Calculated properties

| Formula | Symmetry | System | Method | Volume [Å³ per atom] | expt. |
|---|---|---|---|---|---|
| IrCaO3 | P6_322, #182 | +1.5% biaxial strain in the (0001) plane | r²SCAN | 14 | unstrained IrCaO3 (Cmcm): volume = 11.29 Å³/atom (2 K, diffraction) |
| TaNi3 | Pmmn | - | r²SCAN | 12 | volume = 12.22 Å³/atom (diffraction) |
| Co2S | Cmcm | at 2 GPa | rev-vdW-DF2 | 13 | - |
| Pu2C3-type Y2C3 | - | -1% uniaxial strain along [110] | PET-OMat-S (machine-learned potential) | 14 | - |